La2Mg17 (P63/mmc): theory against experiment

Volume. Measurements give 25.05 Å³/atom (diffraction). Calculations give 24.81 Å³/atom with PBE, 24.45 Å³/atom with PET-MAD-S 1.6 (machine-learned potential) and 24.74 Å³/atom with r2SCAN.

Lattice constant a. Measurements give 10.36 Å (hexagonal). Calculations give 10.36 Å with PBE.

Lattice constant c. In the lab it is 10.27 Å (Ni17Th2 type) and 10.24 Å (Th2Ni17 type). Calculations give 10.15 Å with PBE.